First-principles data

tetragonal GdMnRuGe2 (space group I-4m2) by MACE-MPA-0 (machine-learned potential) (remark: not the ground state; without LO-TO splitting) => highest zone-center phonon 253 cm-1
monoclinic C7H3F2N (space group P2_1/m), external pressure of 3 GPa by r2SCAN+D3(BJ) => volume 9.7 Å³/atom [experiment: C7H3F2N (P21/m) at ambient pressure: volume 11.80 Å³/atom (172 K, diffraction)]
SnS2O6 (space group P-3m1) by rev-vdW-DF2 => calculated smallest direct gap 2.763 eV
rhombohedral Pb3Sn2O7 (space group R-3c) by DFT (PBEsol) => hole mass (harmonic mean over directions) 3.053 m_e